HSEsol predicts that ordered Mg0.9375Zn0.0625SnAsP [C2] has a cell volume per atom of 25.5 Å³/atom.

HSE gives magnesium indium selenide (MgIn2Se4) [R-3m] a calculated band gap of 1.21 eV.

r²SCAN+rVV10 gives rocksalt LuS [Fm-3m] a formation energy from the elements of -2.12 eV per atom. In experiments on it, the formation enthalpy is -416.6 kJ/mol (powder, 298 K, Knudsen effusion mass spectrometry with Gibbs-Duhem integration).

r²SCAN gives the (110) surface of titanium cobalt germanide (Ti4Co4Ge7) [I4/mmm] (no spin) a workfunction of 4.75 eV.

GGA-PBEsol predicts that titanium germanide (Ti5Ge3) [P6_3/mcm] has a volumetric mass density of 6.06 g/cm3, an energy relative to the most stable decomposition products of -43 meV atom⁻¹ and a N(EF) of 0.59 per eV per atom.

r²SCAN gives Ca3Ta2O8 [I41/a] an electron polaron level below the CBM of 1.92 eV, an energy gain on self-trapping of an excess electron of 0.74 eV and a depth of the self-trapped electron level on Ta of 1.92 eV.

HSEsol predicts that NiAs-type BeSe has a total magnetic moment per atom of 0.00 μB/atom.

r²SCAN gives the (001) surface of LiBa3Ru2O9 [Cmcm] a surface energy σ of 0.59 J m⁻².